At the vdW-DF2 level, CoMn (Pm-3m, #221) shows a theoretical band gap of 0.00 eV.

At the CAM-B3LYP level, Ba₂OTe (P4/nmm, #129) (using the Sr₂OTe cell parameters) shows a theoretical band gap of 5.09 eV. Experimentally, Ba2OTe (P4/nmm) has an optical gap of 2.93 eV (for light polarised perpendicular to c, at an unstated temperature, by optical absorption, on a thin flake of a single crystal).

At the N12-SX level, In4GaP5 (I-4) (-1.5% uniaxial strain along [100]) shows a theoretical band gap of 1.76 eV. As measured, unstrained Ga0.2In0.8P (alloy, F-43m) has a band gap of 1.54 eV (single crystal, 300 K, direct, absorption).

At the SG4 level, Ca₂Pd₂Si (Immm, #71) (using the La₂Pd₂Si cell parameters) shows a theoretical band gap of 0.00 eV.

At the HSE06 hybrid DFT level, ordered In₀.₅Ga₀.₅P (Pmc2₁, #26) shows a theoretical band gap of 1.84 eV. As measured, In0.5Ga0.5P (phase not stated) has a band gap of 1.83 eV (p-type layer in tandem cell).

At the DFT-LDA level, In₄P₂AsSb (P3m1, #156) (-3% equibiaxial strain in (0001)) shows a theoretical band gap of 0.00 eV.

According to PBE0, LiYPdSi (F-43m, #216) has a theoretical band gap of 1.46 eV.

At the HSE06 hybrid DFT level, LaAu₂ZnGe₂ (P-3m1, #164) shows a theoretical band gap of 0.00 eV.

According to HSE06 hybrid DFT, Si6GeC5 (P31m) (+3% shear strain between [1-100] and [0001]) has a theoretical band gap of 2.20 eV.

At the QSGW level, ScIn₂N₃ (P-3m1, #164) (-1.5% equibiaxial strain in (0001), other strain components zero) shows a theoretical band gap of 2.60 eV.

At the optB88-vdW level, NbTe₂ (R3m, #160) shows a theoretical band gap of 0.00 eV. When NbTe2 (C2/m) is measured, the band gap is 0 eV (a metal, no gap).

According to DFT-LDA, diamond (C) (+3% equibiaxial strain in (110)) has a theoretical band gap of 3.78 eV. In experiments on unstrained C (diamond, Fd-3m), the band gap is 5.47 eV.

According to HISS+SOC, CoPtSi₄ (P4/mmm, #123) (pressure: 3 GPa) has a theoretical band gap of 0.00 eV.

According to DFT (PBEsol), gamma-MoC (+3% equibiaxial strain in (10-10)) has a theoretical band gap of 0.00 eV. As measured, unstrained MoC (phase not stated) has a band gap of 0 eV (a metal, no gap).

At the HSE06+D3 level, CClN (Pmmn) shows a theoretical band gap of 7.44 eV.

According to HSE06 hybrid DFT, ZrRuBr₆ (P31m, #157) has a theoretical band gap of 2.87 eV.

At the DSH level, InGa3Sb4Se4 (Cm) shows a theoretical band gap of 1.75 eV.

At the HSE06 hybrid DFT level, thortveitite-type Sc₂Ge₂O₇ shows a theoretical band gap of 6.38 eV.

According to r2SCAN meta-GGA, BaAlF₆ (Fm-3m, #225) has a theoretical band gap of 0.00 eV.

According to CAM-B3LYP, Ca₂Cd₃Se₄Te (Cm, #8) (+1.5% uniaxial strain parallel to [100]) has a theoretical band gap of 3.68 eV.

At the HSE06 hybrid DFT level, Al₂TaNbO₈ (Immm, #71) shows a theoretical band gap of 3.12 eV.

According to HSE06 hybrid DFT, HfNbCr₄ (F-43m, #216) (+3% equibiaxial strain in (110), other strain components zero) has a theoretical band gap of 0.00 eV.

According to rVV10, AlSiS₃ (C2/m, #12) has a theoretical band gap of 1.30 eV.

According to SCAN, KSrMg₄ (F-43m, #216) has a theoretical band gap of 0.00 eV.

According to HSE06 hybrid DFT, Rb₂CaThTe₄ (P2/m, #10) has a theoretical band gap of 2.03 eV.

At the HSEsol level, Ir₄PdAuZn₆ (I4/mmm, #139) (-1% uniaxial strain parallel to [001]) shows a theoretical band gap of 0.00 eV.

According to HSE06 hybrid DFT, Y₃AlN₄ (R3m, #160) (using the In₃AlN₄ cell parameters) has a theoretical band gap of 2.92 eV.

At the r2SCAN+SOC level, Lu₃GaInN₅ (Imm2, #44) shows a theoretical band gap of 0.99 eV.

At the evGW0@PBEsol level, Na₂SrGeCl₆ (R3, #146) shows a theoretical band gap of 6.27 eV.

At the HSE06+D3(BJ) level, 2H-WS₂ (P6₃/mmc, #194) (+2% uniaxial strain parallel to [11-20]) shows a theoretical band gap of 1.49 eV. As measured, unstrained WS2 (P63/mmc) has a band gap of 1.35 eV (indirect).

According to HSE06 hybrid DFT, Cs3RbTe2 (P-4m2) (-0.75% biaxial strain in the (001) plane) has a theoretical band gap of 2.52 eV.

At the AM05 level, BaTa₂As₂O₁₁ (R-3m, #166) (-1.2% equibiaxial strain in (11-20)) shows a theoretical band gap of 2.76 eV.